Calculated properties

Calculations on La2Y2PSbBi2 (P2/m) (-1.2% biaxial strain in the (100) plane) with DFT-r2SCAN yield a cell volume per atom of 31.1 Å^3/atom.
Calculations on Sc$_{4}$Ir$_{2}$Cu (R-3m, rhombohedral) with BEEF-vdW yield a cell volume per atom of 19.1 Å^3/atom.
With PET-MAD-S 1.6 (machine-learned potential), we obtain for CsRbCd$_{2}$As$_{2}$ (P4mm, tetragonal) a cell volume per atom of 31.0 Å^3/atom.
Calculations on CsAlSi (P-6m2, hexagonal) with DFT-HSE06 yield a cell volume per atom of 32.5 Å^3/atom.
With DFT-PBEsol, we obtain for V$_{4}$SnC$_{2}$Se (P-6m2, hexagonal) a cell volume per atom of 12.5 Å^3/atom.
Calculations on Ga$_{2}$AsP (P-4m2, tetragonal) (superlattice, 2/2 stacking) with PBEsol+D3(BJ) yield a cell volume per atom of 21.2 Å^3/atom.
With BEEF-vdW, we obtain for IrGe (Pnma) a cell volume per atom of 16.2 Å^3/atom. In experiments on it, the volume is 15.37 Å³/atom (diffraction).
With HSE12s, we obtain for MoIr (P4/mmm, tetragonal) a cell volume per atom of 14.4 Å^3/atom. When MoIr (Pmma) is measured, the volume is 14.64 Å³/atom (diffraction).